Calculated properties

compound; space group; system; functional; remark; highest-frequency Γ mode without LO–TO splitting [cm⁻¹]; experiment
ordered Mg0.5Zn0.5O; R3m; (0001) in-plane biaxial strain of +1%; GGA-PBEsol; without LO-TO splitting; 535; -
AgAlSe2; P-4m2; -0.75% biaxial strain in the (001) plane; r²SCAN; without LO-TO splitting; 402; -
Sr6PbO8; Fm-3m; -; GGA-PBEsol; without LO-TO splitting; 444; -
HfPdZn2; F-43m; -; GGA-PBEsol; without LO-TO splitting; 183; -
CSi3; P3m1; -; GGA-PBEsol; without LO-TO splitting; 746; -
LaPtAl4Ge2; R-3m; -; r²SCAN; without LO-TO splitting; 316; -
CsMgAuSe2; Cmme; on the lattice of CsMgAuTe2; GGA-PBEsol; without LO-TO splitting; 302; -
YCu5As; P4/mmm; -; GGA-PBEsol; without LO-TO splitting; 216; -
Ba2BiNbO6; C2/m; -; GGA-PBEsol; without LO-TO splitting; 738; -
CuGa2AsSe2; I-4m2; -; PET-MAD-S 1.6 (machine-learned potential); without LO-TO splitting; 263; -
PdAuIn4; P4/mmm; -; GGA-PBEsol; without LO-TO splitting; 168; -
Ga4BSb5; I-4m2; -; PET-OMat-S+D3(BJ) (machine-learned potential); without LO-TO splitting; 479; -
MgZrIrCo; F-43m; (110) in-plane biaxial strain of +3%; r²SCAN; without LO-TO splitting; 317; -
ZrSi3C4; Amm2; -; PET-OMAD-S (machine-learned potential); without LO-TO splitting; 821; -
ZnPt2In; Pmm2; -; MACE-MPA-0 (machine-learned potential); without LO-TO splitting; 177; -
Sn8S3SeTe4; R-3m; -; GGA-PBEsol; without LO-TO splitting; 156; -
In2GeBr2I2; C2/m; -; r²SCAN; "doubtful: it relaxed to a cell whose proportions differ from the given one's by over 8%; without LO-TO splitting"; 136; -
TaSe2; R-3m; -1.5% uniaxial strain along [11-20]; r2SCAN+D3(BJ); without LO-TO splitting; 272; -
ordered Mg2.5Cd0.5Zn2Sn; I4/mmm; (001) in-plane biaxial strain of +0.8%; r²SCAN; without LO-TO splitting; 243; -
InGaAl2O6; R-3; +0.5% uniaxial strain along [0001]; r²SCAN; without LO-TO splitting; 709; -
ordered Hg0.4Zn0.6Se0.8Te0.2; R3m; 8 GPa; BEEF-vdW; without LO-TO splitting; 256; -
TaTi3C4; Cmmm; -; PET-OMat-S (machine-learned potential); without LO-TO splitting; 743; -
ordered AlAs0.5Sb0.5; Pmn21; -; GGA-PBEsol; without LO-TO splitting; 359; -
TaNb2Au6; R-3m; 4 GPa; GGA-PBEsol; without LO-TO splitting; 199; -
LiNbTe2; P63/mmc; -; PET-OMat-S (machine-learned potential); without LO-TO splitting; 270; -
La2AsO2; I4/mmm; -; SevenNet-l3i5 (machine-learned potential); without LO-TO splitting; 455; -
CdSnS2; Amm2; on the lattice of PbSnS2; LDA; without LO-TO splitting; 228; -
C3BrN; P21/m; -; HSE06+D3; without LO-TO splitting; 2391; -
alpha-MgSO4; -; 5 GPa; r²SCAN; without LO-TO splitting; 1264; MgSO4 (Pnma) at ambient pressure: highest zone-centre phonon = 1256 cm⁻¹ (powder, Raman spectroscopy)
LaAgCdSb2; P3m1; +1.5% shear strain between [11-20] and [1-100]; r²SCAN; without LO-TO splitting; 143; -
Mn2GaC; C2/m; -; r²SCAN; without LO-TO splitting; 609; -
VRh; Pm-3m; -; r²SCAN; without LO-TO splitting; 183; -